Simulation summary

| Formula | Symmetry | System | Method | Remark | Volume [Å³/atom] | lab value |
|---|---|---|---|---|---|---|
| W₈Pt | I4/mmm | - | SevenNet-l3i5 (machine-learned potential) | - | 16.3 | - |
| Ba₄TiRu₃O₁₂ | R3̄m | at p = 2.5 GPa | PBEsol | doubtful | 12.9 | - |
| Ta₇Cu₆ | R3̄m | ε_biax = +1% in the (0001) plane | r²SCAN | - | 15.1 | - |
| CaHfSe3 | Amm2 | - | PBEsol | - | 27.8 | - |
| Cu₂HgPbS₃Se | P1 | ordered P1 structure with 67% unlike-atom pairs | PET-OMAD-S (machine-learned potential) | - | 22.4 | - |
| TiSn₂SSe₅ | P3m1 | - | rev-vdW-DF2 | - | 24.4 | - |
| Ag₂CdSiSeTe₃ | Cm | ordered Cm structure with 50% unlike-atom pairs | PET-OMAD-S (machine-learned potential) | - | 29.2 | - |
| fergusonite GdNbO₄ | - | +2% uniaxial strain parallel to [010] | r²SCAN | - | 12.8 | - |
| ordered SnS₀.₂Se₀.₆Te₀.₂ | I4mm | at p = 1 GPa | r²SCAN | - | 27.6 | - |
| LaAg₂BiS₄ | P2/m | - | MACE-MPA-0 (machine-learned potential) | - | 23.2 | - |
| RbTlLi₂Cd₂Te₄ | C222 | - | PBEsol | - | 29.8 | - |
| Se | C222₁ | +1% uniaxial strain parallel to [100] | PET-OMat-S+D3(BJ) (machine-learned potential) | doubtful: it relaxed to a cell whose proportions differ from the given one's by over 8% | 27.7 | unstrained Se (P21/c): volume 29.25 Å³/atom (150 K, diffraction) |